ScSbO4 (P21212) | DFT-r2SCAN | net spin moment 0.00 μB/atom
BaBiO2I (Cmcm) | Meep, on r2SCAN with the gap of HSE06 | ER of the wire-grid polarizer (WGP) at 193 nm 35.4 dB | wire-grid polarizer transmittance at 193 nm 23 %
ordered ZnSe0.2S0.8 (I-4m2) | DFT-HSE06 | formation energy -0.95 eV/atom
GeO2 (P-31m) | DFT-HSE06 | calculated direct band gap 3.13 eV [measured: GeO2 (rutile, P42/mnm): band gap 4.68 eV]
Be3TeSe2 (P3_1) | DFT-r2SCAN | electronic contribution to the dielectric constant from r2SCAN 6.08
K2MgGeO4 (Pca2_1) | DFT-HSE06 | calculated direct band gap 5.35 eV | density 3.19 g/cm³ | formation energy with respect to competing phases -17 meV per atom
CaGa2O4 (Fd-3m), temperature: 300, carriers: electrons, doping: 19 | DFT-r2SCAN | n-type power factor anisotropy at 300 K (AMSET, best-axis peak over worst-axis value at the same doping) 1.0 | zT_max (n-type, 300 K, assumed κ_lat) 0.10 | CBM deformation potential E_def 5.8 eV | electronic contribution to the dielectric constant as entered in AMSET 3.7 | static dielectric constant used in AMSET 11.4 | effective polar-optical-phonon (POP) energy 73 meV
α-MgAgSb | DFT-HSE06 | calculated E_gap 0.33 eV [measured: band gap 0.16 eV (estimate from experiment)]
CuBe30AlSe32 (P-43m), temperature: 300 | Boltzmann equation in PET-MAD, on a structure that the potential relaxed and DFT didn't | average phonon thermal conductivity at 300 K from Boltzmann transport with an ML potential 31.70 W/(m·K) | phonon thermal conductivity in the direction of highest conductivity at 300 K from Boltzmann transport calculations with an ML potential 31.70 W/(m·K) | lattice contribution to the thermal conductivity at 300 K, minimized over direction (Boltzmann equation, ML interatomic potential) 31.70 W/(m·K) | ratio of maximum to minimum directional lattice thermal conductivity at 300 K from the Boltzmann transport equation with a machine learning interatomic potential 1.00 | direction-averaged LTC in the isotopically pure limit at 300 K (MLP-based phonon BTE) 39.99 W/(m·K) | MLIP-predicted mean relative line width of the phonon modes at 300 K from the Peierls-Boltzmann equation 0.27 %
Li2Ti4O9 (P-3c1) | DFT-HSE06 | calculated E_gap 4.68 eV
LaGaGeO5 (Pbam), wavelength: 193, thickness: 1200, diameter: 40, bias: 3, gap: HSE06, bands: semilocal | a photodiode's simulation (drift-diffusion, with HSE06's gap and AMSET on r2SCAN's bands) | PD bandwidth 14.03 GHz | quantum efficiency at a wavelength of 193 nm 100 % | bandwidth-efficiency product 14.03 GHz | saturation photocurrent density 2441.2 A/cm²
Y2O3 (R-3c) | DFT-r2SCAN | formation energy -3.82 eV/atom [measured: Y2O3 (cubic, Ia-3): formation enthalpy -1905 kJ/mol (298 K)]
Ti4Ta2O13 (Ima2) | HSE06, on the structure from r2SCANh, of the electrons alone, at long wavelengths | refractive index n (HSE06) 2.456 | HSE06 birefringence 0.132
Sc2TiNbCN3 (P63mc) | DFT-PBEsol | volume per atom 10.5 Å^3/atom
Ca2Sc4O7 (P-1) | DFT-r2SCAN | net spin moment 0.00 μB/atom
TiWC2 (R-3m) | isotropic Eliashberg theory in PBEsol | T_c (isotropic Migdal–Eliashberg) 8.2 K